Computed values

DFT-LDA run on CaSn3Se2S2 (space group P4/mmm), (001) in-plane biaxial strain of -1% finished: volume = 23.8 Å³/atom
GGA-PBEsol run on ordered Al1.5Ga0.5O3 (space group R32) finished: volume = 8.9 Å³/atom
r2SCAN+D3(BJ) run on BiSb3SeTe5 (space group Cm), (001) in-plane biaxial strain of -3% finished: volume = 31.3 Å³/atom
GGA-PBEsol run on WMoCSi (space group P3m1), (0001) in-plane biaxial strain of -1% finished: volume = 12.2 Å³/atom
MACE-MPA-0 (machine-learned potential) run on ordered PbZr0.5Ti0.5O3 (space group Fm-3m), pressure: 2.5 GPa finished: volume = 13.5 Å³/atom
GGA-PBE run on intermetallic KCoNiIn9 (space group P-6m2), (10-10) in-plane biaxial strain of -1.2% finished: volume = 24.3 Å³/atom
GGA-PBEsol run on ZnSnAsSb (space group R3m) finished: volume = 27.7 Å³/atom
PET-OMat-S (machine-learned potential) run on BeSc3PS4 (space group P-43m) finished: volume = 19.9 Å³/atom
GGA-PBE run on high-temperature clinopyroxene LiCrSi2O6, (001)-layered antiferromagnetic order finished: volume = 10.5 Å³/atom [experiment: LiCrSi2O6 (C2/c): volume = 10.15 Å³/atom (335 K, diffraction)]
GGA-PBE run on Mg2SnGeO6 (space group R3) finished: volume = 11.1 Å³/atom
GGA-PBEsol run on intermetallic LiPtAgGa (space group F-43m) finished: volume = 14.8 Å³/atom
GGA-PBE run on PdPt3Ni4Si8 (palladium platinum nickel silicide) (space group Pm) finished: volume = 13.9 Å³/atom
AM05 run on RuCrCN (space group P63mc) finished: volume = 8.9 Å³/atom
PBEsol+D3 run on NaLiSO (space group P3m1), at 5 GPa finished: volume = 14.0 Å³/atom
GFN1-xTB (tight binding) run on fluorite-type CoSi2 (space group Fm-3m), pressure: 6 GPa finished: volume = 13.3 Å³/atom [experiment: CoSi2 (Fm-3m) at ambient pressure: volume = 12.87 Å³/atom (diffraction)]
GGA-PBEsol run on PbSiGe2 (space group Pmm2), -1.6% strain applied along the [100] axis finished: volume = 25.8 Å³/atom
vdW-DF-C09 run on Y3Sc3FeSb2 (yttrium scandium iron antimonide) (space group Amm2), -1% strain applied along the [010] axis finished: volume = 23.4 Å³/atom
GFN1-xTB (tight binding) run on PtS2 (platinum sulfide) (space group P-3m1) finished: volume = 16.2 Å³/atom [experiment: volume = 18.26 Å³/atom (diffraction)]
PET-OMat-S+D3(BJ) (machine-learned potential) run on Zn2CdO3 (space group Cmc21) finished: volume = 13.5 Å³/atom
MACE-MPA-0 (machine-learned potential) run on RuIr2NbO8 (ruthenium iridium niobium oxide) (space group Cmm2), -0.8% strain applied along the [001] axis finished: volume = 11.4 Å³/atom
GGA-PBE run on Cu3PSb (space group Pmm2) finished: volume = 17.5 Å³/atom
DFT-LDA run on AgSb2Au (space group Cmmm) finished: volume = 21.5 Å³/atom
PET-MAD-S 1.6 (machine-learned potential) run on ordered Sc0.8In0.2N (space group C2/m) finished: volume = 11.6 Å³/atom
r2SCAN meta-GGA run on intermetallic CuAl5 (space group P-3m1), -4.5% strain applied along the [0001] axis finished: volume = 15.0 Å³/atom